Compound; Space group; Case; Theory; Remark; Work function φ [eV]; experiment
SbAs2Se6(110); C2/c; 15.8-Å-thick slab; r2SCAN; -; 5.0; -
NbRh(010); P2_1/m; 6.8-Å-thick slab; LDA; -; 4.9; -
Y7Pd2Se2(010); Imm2; 22.7-Å-thick slab; r2SCAN; -; 3.6; -
Zr4Sb2AsP(11-20); P-3m1; 7.7-Å-thick slab; SOGGA; -; 4.0; -
Co2Pt2Ni5(100); C2/m; 10.2-Å-thick slab; HSE06; -; 4.3; -
CaMgPt2Al(100); I-4m2; 6.1-Å-thick slab; HSE06; doubtful; 3.8; -
AgCu6(11-20); R-3; 10.2-Å-thick slab; TM; -; 4.5; -
ZrNi2Si2(100); I4/mmm; 9.3-Å-thick slab; PBEsol; -; 4.6; -
Sc2IrO6(001); P4_2/mnm; 14.0-Å-thick slab; HSEsol+SOC; -; 4.4; -
Ni3B; I-4; (110) surface, 11.8 Å film; r2SCAN+rVV10; -; 5.1; -
Ti4PdS8(001); I-4m2; 9.9-Å-thick slab; vdW-DF; doubtful; 5.4; -
CoCu6Al(11-20); R-3m; 8.0-Å-thick slab; HSE06; -; 4.7; -
BaIr4In6(001); I-42m; 9.9-Å-thick slab; PBEsol; -; 4.1; -
Mg3PdGa2Al3; P-62m; (10-10) surface, 11.9 Å film; PBEsol; -; 4.0; -
ScHf5C6; -; (010)-oriented film, approximately 10 Å thick, {110} in cubic notation, with tantalum replacing the outermost hafnium; HSE06; -; 4.5; -
Au5Cu; -; (010)-oriented film, film thickness ca. 8 Å, Miller–Bravais indices {11-20} in the hexagonal parent, Ag substitution at the outermost Au positions; vdW-DF-cx; -; 4.2; -
WRh2Co; -; (100)-oriented film, film thickness ca. 8 Å, {0001} surface in the underlying hexagonal setting, Cu substitution at the outermost Co positions; LDA; -; 5.2; -
half-Heusler TaCoSn(110); -; 4.2-Å-thick slab; r2SCAN; -; 4.3; -
La3ZnIn2(10-10); P-3m1; 9.4-Å-thick slab; HSE06; -; 3.2; -
Zr2PtPdGa2(11-20); P-6m2; 4.5-Å-thick slab; HSE06; -; 4.4; -
MoRh3Al2; P4/mmm; (110) surface, 8.1 Å film; HSE06; -; 4.7; -
ordered MoSe0.5Te1.5; -; neutral missing Te atom (VTe) (site 1 of 3) in a sheet, supercell size: 36 atoms; HSE06; doubtful; 4.4; -
1T-palladium diselenide; -; two-dimensional structure, 2-layer slab; LDA; doubtful; 5.2; PdSe2 (puckered pentagonal layered, Pbca): work function 4.88 eV (film, 20 layers, Kelvin probe force microscopy)
Zr3S(010); Cmcm; 10.0-Å-thick slab; PBEsol; -; 4.1; -
NbPt2(100); Immm; 4.2-Å-thick slab; r2SCAN+SOC; -; 4.8; -
ScIrSn(10-10); P-62m; 19.5-Å-thick slab; vdW-DF-cx; -; 3.8; -
Y2CoZn(110); Fm-3m; 4.8-Å-thick slab; HSE06; -; 2.9; -
SrMg4Ga2(100); Cmmm; 9.0-Å-thick slab; PBEsol; -; 3.4; -
L21 ScAu2Al(110); -; 4.6-Å-thick slab; HSE06; -; 4.0; -
ordered Mg0.25Zn0.75O(100); Cmcm; 7.8-Å-thick slab; vdW-DF2; -; 6.4; -
Au5Cu2(001); C2/c; 10.9-Å-thick slab; TM; doubtful: the cells may differ in a second way, such as a distortion that only some of them made, so their differences needn't come from the stated change; 5.0; -
V8Cr; I4/mmm; (100) surface, 17.7 Å film; LDA; -; 4.1; -